First-principles data

* BiSb2Te3 (space group P-3m1), neutral Te vacancy (next to 3 Bi and 3 Sb), 48-atom cell, from the pure elements: HSE06+D3(BJ) (remark: doubtful: it includes the strain energy of another functional's geometry) E_form 2.5 eV
* Al₂FeBiO₆ (space group R3), neutral point defect V_Al (site 2 of 2), 40-atom supercell: r2SCAN (remark: not the ground state) avg. 1NN radial relaxation around the defect (+ outward, − inward) 0.189 Å, maximum host-atom displacement 0.579 Å
* PtCo₃Fe₂ (space group P4/mmm), neutral point defect V_Pt, pure-element reservoirs, 24-atom supercell: r2SCAN E_form 1.8 eV
* PbB₂O₃F₂ (space group P31m): rev-vdW-DF2 (remark: doubtful) directionally averaged hole effective mass (harmonic mean) 1.750 m_e
* Ba₆PN₂(010) surface (space group C2/m), 6.2 Å thick film: r2SCAN electronic density of states near the Fermi level (within about 0.2 eV) 0.449 states/eV per atom
* CdSnO2 (space group P21/m), (110) surface, 8.3 Å film: r2SCAN IP 4.9 eV
* InZnSc (space group P6₃mc): HSE06 (remark: doubtful: it includes the strain energy of another functional's geometry) enthalpy of formation -0.5 eV/atom
* PdTiZr₂Te₈, neutral point defect Ti_Zr (site 1 of 2) in a sheet, pure-element reservoirs, 36-atom supercell: HSE06 (remark: doubtful: it includes the strain energy of another functional's geometry) E_form 0.8 eV
* BaUSi2O8 (space group Cmcm), neutral Si interstitial, 24-atom cell: HSE06 (remark: doubtful: differences from other cells or methods may come from unequal k-meshes, smearings or other settings) largest atomic spin magnetic moment 0.725 Bohr magnetons
* GdCsTe₄ (space group P4/nbm): PBEsol+U+SOC largest atomic spin magnetic moment 6.870 Bohr magnetons, highest atom-resolved orbital moment m_L in absolute value 0.002 Bohr magnetons
* La₈As₃PSe₄ (space group R3̄m), neutral point defect Hᵢ, pure-element reservoirs, 32-atom supercell: r2SCAN+D4+SOC (remark: doubtful: it includes the strain energy of another functional's geometry) E_form -0.1 eV
* Zr3TaSe8, P substituting for Se (site 4 of 4) in a sheet, 6.25% P: HSE06 electronic density of states near the Fermi level (within about 0.4 eV) 0.204 states/eV per atom
* YPo (space group Fm3̄m): r2SCAN a-axis lattice constant 6.336 Å, crystal density 7.777 g/cc, mean NN distance 3.168 Å, shortest nearest-neighbor distance 3.168 Å [experiment: a = 6.251 Å (diffraction)]
* BiSO(100) surface (space group I4/mmm), 7.8 Å thick film: LDA IP 4.8 eV
* GaAu₂Ti (space group P4/mmm), neutral point defect V_Au, 32-atom supercell: PBEsol electronic density of states near the Fermi level (within about 0.4 eV) 0.707 states/eV per atom, spin polarisation near the Fermi level 2.86 %, net magnetic moment of the simulation cell (spin only) 6.188 Bohr magnetons, largest atomic spin magnetic moment 0.670 Bohr magnetons
* Ag₃Gd₃Si₂Ge (space group P6̄2m): r2SCAN net spin moment 2.4 μ_B/atom
* CaScZnGa (space group F-43m), (110) surface, 7.3 Å film: LDA (remark: doubtful: it includes the strain energy of another functional's geometry) surface energy σ 1.2 J/m2
* Zn₉Hf₂La (space group R3̄m), neutral point defect V_Zn (site 2 of 3), 36-atom supercell: HSE06 electronic density of states near the Fermi level (within about 0.4 eV) 0.569 states/eV per atom
* InAu₂Y (space group P6₃/mmc): PBEsol (remark: without LO-TO splitting) maximum zone-center phonon frequency (no LO-TO splitting) 163 cm^-1
* In₆As₅Sb (space group P1̄): r2SCAN electronic density of states near the Fermi level (within about 0.4 eV) 0.449 states/eV per atom
* CdSrAsI (space group R3̄m): PBEsol (remark: doubtful: it includes the strain energy of another functional's geometry) enthalpy of formation -1.1 eV/atom
* Zn₂HgTe₃(112̄0) surface (space group P3m1), 6.6 Å thick film: r2SCAN surface energy σ 0.2 J/m2
* MnPt2Se6, sheet: HISS computed largest E_g near the Fermi energy 0.756 eV, computed gap between the highest occupied and lowest unoccupied levels 0.756 eV, largest atomic spin magnetic moment 3.931 Bohr magnetons
* SnHf₂Se₆ (space group P3̄1m), free-standing 2D crystal, 1 layer thick: rVV10 (remark: doubtful: the gap is so narrow that the bands may be crossed or inverted) computed energy band gap 0.1 eV